First-principles data

- Na(HF)2F·H2O (P-1): r2SCAN+rVV10 atomic volume 9 Å³/atom
- CrN (P6_3mc), no spin: PBE atomic volume 8 Å³/atom [measured: CrN (Fm-3m): volume = 8.92 Å³/atom (diffraction)]
- Na2Al2O(BO3)2 (P312): r2SCAN+U atomic volume 12 Å³/atom [measured: Na2Al2O(BO3)2 (P-31c): volume = 11.78 Å³/atom (diffraction)]
- Co5F12 (P2/m): r2SCAN+U atomic volume 12 Å³/atom
- Cs3InSn4 (Cmcm): r²SCAN atomic volume 49 Å³/atom
- TiNb2Au (Ama2): r²SCAN atomic volume 17 Å³/atom
- Cs2TlYF6 (Fm-3m): HSE06 atomic volume 23 Å³/atom
- Er2Ir5B2 (R-3m): PBE atomic volume 15 Å³/atom
- YbHfO3 (R3c): r²SCAN atomic volume 13 Å³/atom
- Y3Ru2Ge3 (Cmcm): r²SCAN atomic volume 20 Å³/atom
- Sr2PN3 (Cmce): HSE06 atomic volume 14 Å³/atom
- GdYFe2O6 (Pmc2_1): r2SCAN+U atomic volume 12 Å³/atom
- Co2HfTaTe2 (R3m): r2SCAN+rVV10 atomic volume 22 Å³/atom
- Li4BeP2 (P-4m2): LAK atomic volume 13 Å³/atom
- GePN3 (P2_1): r2SCAN+rVV10 atomic volume 12 Å³/atom
- Cs3PO4 (Pmmn): PBE atomic volume 23 Å³/atom
- SiH2(NH2)I (C2/m): r2SCAN+D4 atomic volume 15 Å³/atom
- PbAlB2O5F (Pmn2_1): r²SCAN atomic volume 11 Å³/atom
- CaBe2Sb2 (P-3m1): r2SCAN+rVV10 atomic volume 22 Å³/atom
- Si3N4 (R3c): PBE atomic volume 11 Å³/atom [measured: Si3N4 (P63/m): volume = 10.42 Å³/atom (diffraction)]
- U3P2S (P-3m1): r²SCAN atomic volume 23 Å³/atom
- Mo2ClF5 (I-4m2): r2SCAN+U atomic volume 22 Å³/atom
- ThAlGe (I4_1md): r²SCAN atomic volume 22 Å³/atom
- LiMnWCl6 (P312): r2SCAN+U atomic volume 24 Å³/atom